GW (G₀W₀@PBE) run on ScInN₂ in Pmn2₁, No. 31 finished: calculated band gap = 2.29 eV
PBEsol run on tetragonal SiS₂ in I4̄2d, No. 122, -4.5% uniaxial strain along [100] finished: volume = 21.1 Å³ per atom [measured: unstrained SiS2 (I-42d): volume 21.34 Å³/atom (diffraction)]